| crystal | symmetry | system | method | remark | result | expt. |
|---|---|---|---|---|---|---|
| rhombohedral Ba6IrPt2 | R-3 | copper on the iridium site (Cu_Ir), 1 in 4 | r²SCAN | - | lattice parameter a 7.873 angstrom; lattice parameter c 22.57 angstrom; avg. dopant–NN distance (6 neighbors) 3.261 angstrom; atomic volume change ΔΩ/Ω_0 0.954 % | - |
| hexagonal Pt5In | P-62m | cobalt on the platinum site (Co_Pt) (next to 3 In and 9 Pt), 20% Co | r²SCAN | - | lattice parameter a 4.836 angstrom; lattice parameter c 4.569 angstrom; avg. dopant–NN distance (12 neighbors) 2.781 angstrom; atomic volume change ΔΩ/Ω_0 -3.493 % | - |
| normal spinel MgAl2O4 | - | selenium on the oxygen site (Se_O), 3.12% Se | HSE | - | lattice parameter a 8.151 angstrom; avg. dopant–NN distance (4 neighbors) 2.357 angstrom; atomic volume change ΔΩ/Ω_0 2.775 % | - |
| YAl | Pm-3m | - | r²SCAN | - | lattice parameter a 3.599 angstrom | a = 3.754 Å (CsCl type, 298 K) |
| tetragonal NbW2MoCo8 | P-4m2 | - | r²SCAN | - | lattice parameter a 4.732 angstrom; lattice parameter c 6.705 angstrom | - |
| rhombohedral CaCu3 | R-3m | hafnium on the calcium site (Hf_Ca), 1 in 8 | r²SCAN | - | lattice parameter a 4.122 angstrom; lattice parameter c 14.19 angstrom; avg. dopant–NN distance (14 neighbors) 3.031 angstrom; atomic volume change ΔΩ/Ω_0 -3.784 % | - |
| tetragonal SrAg2GeSi | I4mm | - | r²SCAN | - | lattice parameter a 4.422 angstrom; lattice parameter c 10.65 angstrom; ρ 6.446 g/cm³; average nearest-neighbor distance 2.664 angstrom; shortest interatomic distance 2.385 angstrom | - |
| monoclinic ordered Zr0.5Ti0.5O2 | P2/c | - | r²SCAN | - | lattice parameter a 4.907 angstrom; unit-cell parameter b 5.190 angstrom; lattice parameter c 5.053 angstrom; ρ 5.285 g/cm³; average nearest-neighbor distance 1.930 angstrom; lattice parameter β (conventional cell) 97.41 ° | Zr0.5Ti0.5O2 (orthorhombic, Pbcn): density = 5.15 g/cm³ (theoretical density from unit cell) |
| tetragonal VCo3Si5 | I-4m2 | - | r²SCAN | - | lattice parameter a 3.762 angstrom; lattice parameter c 16.22 angstrom | - |
| double perovskite MgLa2GeO6 | - | gadolinium on the lanthanum site (Gd_La), 1 in 6 | GGA-PBEsol | - | lattice parameter a 5.500 angstrom; lattice parameter c 13.20 angstrom; avg. dopant–NN distance (3 neighbors) 2.298 angstrom; atomic volume change ΔΩ/Ω_0 -0.783 % | - |
| Ca3CuIn3Si2 | P31m | - | r²SCAN | - | lattice parameter a 7.263 angstrom; lattice parameter c 4.414 angstrom | - |
| tetragonal WGe2 | I4/mmm | vanadium on the tungsten site, 1 in 9 | r²SCAN | - | lattice parameter a 3.317 angstrom; lattice parameter c 8.177 angstrom; avg. dopant–NN distance (10 neighbors) 2.688 angstrom; atomic volume change ΔΩ/Ω_0 -0.462 % | - |
| tetragonal RuNi6Zn | P4/mmm | - | GGA-PBEsol | - | lattice parameter a 3.530 angstrom; lattice parameter c 7.060 angstrom; ρ 9.787 g/cm³; average nearest-neighbor distance 2.487 angstrom; Ni–neighbour distance averaged over the 12 closest atoms 2.496 angstrom | - |
| B2 TiCo | Pm-3m | scandium on the titanium site (Sc_Ti), 1 in 16 | r²SCAN | - | lattice parameter a 2.998 angstrom; avg. dopant–NN distance (8 neighbors) 2.658 angstrom; atomic volume change ΔΩ/Ω_0 1.029 % | - |
| orthorhombic Sr2HfS4 | Pbam | tellurium on the sulfur site (Te_S) (next to 2 Hf), 1 in 16 | r²SCAN | - | lattice parameter a 7.418 angstrom; unit-cell parameter b 12.03 angstrom; lattice parameter c 4.017 angstrom; avg. dopant–NN distance (2 neighbors) 2.959 angstrom; atomic volume change ΔΩ/Ω_0 2.491 % | - |
| orthorhombic BaCu3O4 | Cmmm | bismuth on the copper site (Bi_Cu) (site 2 of 2), 1 in 12 | r²SCAN | - | lattice parameter a 5.539 angstrom; unit-cell parameter b 11.11 angstrom; lattice parameter c 3.957 angstrom; avg. dopant–NN distance (4 neighbors) 2.195 angstrom; atomic volume change ΔΩ/Ω_0 1.801 % | - |
| orthorhombic CaZn2Al2 | Cmme | germanium on the aluminum site (Ge_Al) (5-fold site), 1 in 12 | r²SCAN | - | lattice parameter a 5.888 angstrom; unit-cell parameter b 5.900 angstrom; lattice parameter c 11.03 angstrom; avg. dopant–NN distance (5 neighbors) 2.539 angstrom; atomic volume change ΔΩ/Ω_0 -0.386 % | - |
| Fe3Ge | Pm-3m | Be substituting for Fe, 1 in 24 | r²SCAN | - | lattice parameter a 3.663 angstrom; avg. dopant–NN distance (12 neighbors) 2.562 angstrom; atomic volume change ΔΩ/Ω_0 -0.279 % | - |
| hexagonal SrAuSn | P-6m2 | - | r²SCAN | - | lattice parameter a 4.826 angstrom; lattice parameter c 4.057 angstrom; ρ 8.182 g/cm³; average nearest-neighbor distance 3.007 angstrom; Au–neighbour distance averaged over the 3 closest atoms 2.786 angstrom | - |
| monoclinic CoPdB2 | P21/c | - | GGA-PBEsol | - | lattice parameter a 6.176 angstrom; unit-cell parameter b 4.045 angstrom; lattice parameter c 5.691 angstrom; ρ 8.734 g/cm³; average nearest-neighbor distance 1.967 angstrom; lattice parameter β (conventional cell) 90.24 ° | - |
| monoclinic Sc5SiTe5 | C2/m | - | r²SCAN | - | lattice parameter a 12.98 angstrom; unit-cell parameter b 5.806 angstrom; lattice parameter c 8.177 angstrom; ρ 5.068 g/cm³; average nearest-neighbor distance 2.812 angstrom; lattice parameter β (conventional cell) 108.7 ° | - |
| Zr5Te4 | I4/m | - | r²SCAN | - | lattice parameter a 10.86 angstrom; lattice parameter c 3.881 angstrom; ρ 7.012 g/cm³; average nearest-neighbor distance 2.953 angstrom; Te–neighbour distance averaged over the 6 closest atoms 2.968 angstrom | a = 10.766, c = 3.842 Å (293 K, diffraction) |
| Zr2AgAl | P4/mmm | - | r²SCAN | - | lattice parameter a 3.065 angstrom; lattice parameter c 8.247 angstrom | - |
| rhombohedral V4Mo3 | R-3m | - | r²SCAN | - | lattice parameter a 4.281 angstrom; lattice parameter c 18.72 angstrom | - |
| monoclinic MgCdSSe | Cm | copper on the magnesium site (Cu_Mg) (next to 1 S and 3 Se), 1 in 8 | r²SCAN | - | lattice parameter a 15.36 angstrom; unit-cell parameter b 4.159 angstrom; lattice parameter c 7.167 angstrom; avg. dopant–NN distance (4 neighbors) 2.404 angstrom; atomic volume change ΔΩ/Ω_0 -1.438 % | - |
| La2GeBr2 | P-3m1 | - | r2SCAN+D3(BJ) | - | lattice parameter a 4.418 angstrom; lattice parameter c 9.883 angstrom | - |
| trigonal Nb2W2S5Te3 | P3m1 | vanadium on the niobium site (site 2 of 2), 1 in 6 | r2SCAN+D3(BJ) | - | lattice parameter a 3.360 angstrom; lattice parameter c 26.05 angstrom; avg. dopant–NN distance (3 neighbors) 2.368 angstrom; atomic volume change ΔΩ/Ω_0 -0.434 % | - |
| Ti2CN | P-1 | O substituting for C (site 1 of 2), 1 in 6 | r²SCAN | - | lattice parameter a 3.025 angstrom; unit-cell parameter b 5.237 angstrom; lattice parameter c 7.990 angstrom; avg. dopant–NN distance (6 neighbors) 2.198 angstrom; atomic volume change ΔΩ/Ω_0 -0.243 % | - |
| monoclinic Hf3PTe3 | P21/m | iodine on the tellurium site (I_Te) (4-fold site), 1 in 12 | r²SCAN | - | lattice parameter a 8.007 angstrom; unit-cell parameter b 3.915 angstrom; lattice parameter c 11.26 angstrom; avg. dopant–NN distance (4 neighbors) 3.081 angstrom; atomic volume change ΔΩ/Ω_0 1.009 % | - |
| hexagonal ZnTe | P63mc | molybdenum on the zinc site (Mo_Zn), 1 in 18 | r²SCAN | doubtful: a missing or small moment may come from starting with too little spin, or none | lattice parameter a 4.318 angstrom; lattice parameter c 7.109 angstrom; avg. dopant–NN distance (4 neighbors) 2.656 angstrom; atomic volume change ΔΩ/Ω_0 0.371 % | - |
| rhombohedral Ga7P4As2Sb | R3m | - | r²SCAN | - | lattice parameter a 3.965 angstrom; lattice parameter c 68.14 angstrom | - |
| monoclinic Cd2HgO3 | Cm | - | r²SCAN | - | lattice parameter a 6.263 angstrom; unit-cell parameter b 10.88 angstrom; lattice parameter c 3.618 angstrom | - |